Simulation summary

Task: estimate the r²SCAN+rVV10 result for tin dithiocyanate (Sn(SCN)2) (P-1, #2).
Answer: formation enthalpy 0.12 eV/atom

Task: estimate the r²SCAN+rVV10 result for Li3MgPd2 (Pmm2, #25).
Answer: elastic shear modulus 21 GPa and E 55 GPa

Task: estimate the HSE06 hybrid DFT result for BaInSnH (P3m1, #156).
Answer: volume per atom 26.7 Å3/atom

Q: What does HSE06 hybrid DFT give for dimagnesium titanate (Mg2TiO4) (P4_122, #91)?
A: The calculated minimum vertical gap between the valence and conduction bands is 5.23 eV.

Q: What does r2SCAN meta-GGA give for the (11-20) surface of Pd3PtAl3Si (R3)?
A: The γ_surf is 1.60 J m⁻².

Task: estimate the B3LYP result for CaPb7Ti8O24 (P4mm, #99).
Answer: formation enthalpy -2.66 eV/atom

Q: What does r2SCAN meta-GGA give for Ba8Bi16O47S (Cm, #8)?
A: The crystallographic density Dx is 6.83 g/cm³, the energy relative to competing phases is 130 meV per atom and the cohesive energy is 4.07 eV/atom.

Task: estimate the band alignment in G0W0 (on r²SCAN's bands) result for MgGa2SnN4(110) (Pmn2_1, #31) (against: water) (remark: about 0.6 eV less on a face of like energy).
Answer: G₀W₀ band-edge margin for HER at pH 7 0.32 eV and min(HER margin, OER margin) at pH = 7 (G0W0, lowest-energy facet) 0.32 eV

Task: estimate the r2SCAN meta-GGA result for TiCu2 (Cmcm, #63).
Answer: formation enthalpy -0.13 eV/atom

Q: What does r2SCAN meta-GGA give for LuNiGe2 (Immm, #71)?
A: The crystallographic density Dx is 9.33 g/cm³, the energy relative to competing phases is -19 meV per atom, the cohesive energy is 4.83 eV/atom and the DOS at EF is 0.34 per eV per atom.

Q: What does r²SCAN+rVV10 give for monoclinic Gd2O3 (C2/m) (remark: the magnetic order is undecided)?
A: The magnetic moment is 0.00 μ_B/atom.

Q: What does optB88-vdW give for Sb4SeS2 (R-3m)?
A: The magnetic moment is 0.00 μ_B/atom.

Q: What does r2SCAN meta-GGA give for LaMgAl4 (F-43m, #216)?
A: The magnetic moment is 0.00 μ_B/atom.

Task: estimate the r2SCAN meta-GGA result for Y3MgRu2 (P4/mmm, #123).
Answer: elastic shear modulus 34 GPa and E 88 GPa

Task: estimate the r2SCAN meta-GGA result for Fe3Ni4Ga (P4/mmm, #123).
Answer: volume per atom 11.4 Å3/atom

Task: estimate the r²SCAN+rVV10 result for KSbSe2 (P-1, #2).
Answer: crystallographic density Dx 4.37 g/cm³, energy relative to competing phases -19 meV per atom and cohesive energy 3.09 eV/atom

Q: What does r2SCAN meta-GGA give for K4ReO4 (C2/m)?
A: The largest atom-resolved magnetic moment is 0.38 Bohr magnetons, the μ_0M_s is 0.00 T and the FM stabilisation energy against the most favourable competing order is -2 meV per magnetic atom.

Q: What does r²SCAN+rVV10 give for La5Pb2Sn2 (Cmce, #64)?
A: The formation enthalpy is -0.89 eV/atom.

Q: What does r2SCAN meta-GGA give for the (30-31) surface of Ti3Se3S (P63/m)?
A: The γ_surf is 0.71 J m⁻².

Task: estimate the r2SCAN meta-GGA result for Ti3Tc(013) (Immm, #71).
Answer: γ_surf 2.27 J m⁻²

Experiment gives CuSbSe2 (Pnma) a band gap of 1.09 eV (approximate value).
Task: estimate the HSE06 hybrid DFT result for příbramite (CuSbSe2) (Pnma).
Answer: calculated minimum vertical gap between the valence and conduction bands 1.24 eV and bandgap calculated with spin–orbit coupling (SOC) 1.14 eV

In the lab, NiSb2 (Pnnm) shows a volume of 19.00 Å³/atom (diffraction).
Q: What does r2SCAN meta-GGA give for nickel diantimonide (NiSb2) (Pnnm, #58)?
A: The volume per atom is 21.2 Å3/atom.

Task: estimate the HSE06 hybrid DFT result for Mg2SeS (P-4m2, #115).
Answer: calculated minimum vertical gap between the valence and conduction bands 3.81 eV, crystallographic density Dx 2.71 g/cm³ and energy relative to competing phases 22 meV per atom

Q: What does r2SCAN meta-GGA give for LaAu2 (P6/mmm, #191) (element: Au)?
A: The ¹⁹⁷Au QS is 3.98 mm/s.

Q: What does r2SCAN meta-GGA give for Ba7SrBi16O48 (P-31m, #162)?
A: The calculated energy band gap is 1.88 eV.

Q: What does r2SCAN meta-GGA give for the (010) surface of HfNb2C2 (Immm)?
A: The work function Φ is 3.75 eV.

Task: estimate the r2SCAN meta-GGA result for the (100) surface of Mg2Ru5B4 (Pbam) (remark: on (100), O next to Mg, H to Mg and Ru).
Answer: Ea(H2O* dissociation, r2SCAN) 0.41 eV and DFT-r2SCAN transition-state energy for bond cleavage in H2O -0.49 eV

Q: What does r2SCAN meta-GGA give for Fe2AlGe (Fm-3m, #225)?
A: The crystallographic density Dx is 7.49 g/cm³, the energy relative to competing phases is 198 meV per atom, the cohesive energy is 4.17 eV/atom and the DOS at EF is 0.56 per eV per atom.

Q: What does r2SCAN meta-GGA give for Mg3Au2Cd (P-3m1, #164)?
A: The magnetic moment is 0.00 μ_B/atom.

Q: What does r²SCAN+U give for Ba2VO4 (P2_1/c, #14)?
A: The formation enthalpy is -2.96 eV/atom.

Task: estimate the r2SCAN meta-GGA result for Hf4Co7Ge6 (Im-3m, #229).
Answer: formation enthalpy -0.51 eV/atom

Task: estimate the the study of adsorption in BEEF-vdW (on RPBE's structures) result for ZrTi2Co(021) (Cmcm, #63) (slab: large).
Answer: σ_BEEF-vdW(ΔE_ads(C)) 0.26 eV, σ_BEEF-vdW(ΔE_ads(O)) 0.31 eV and BEEF-vdW ensemble uncertainty in the adsorption energy difference between C and O 0.43 eV